DFT results

GLLB-SC predicts that a two-dimensional crystal of ZnSnBr6 has a calculated min. direct gap of 3.812 eV.
HSE06@PBE predicts that orthorhombic GaB3N2As2 (Pmm2) has a calculated min. direct gap of 1.899 eV.
Experiment gives BN (hexagonal (h-BN), P63/mmc) a smallest direct gap of 6.4 eV (film, 300 K, photocurrent spectroscopy). GW (G0W0@PBE) predicts that hexagonal BN (P63/mmc) (starting prototype: NiAs) has a calculated min. direct gap of 5.949 eV.
DFT-r2SCAN gives triclinic LiAgAu2I8 (P-1) a calculated min. direct gap of 0.413 eV.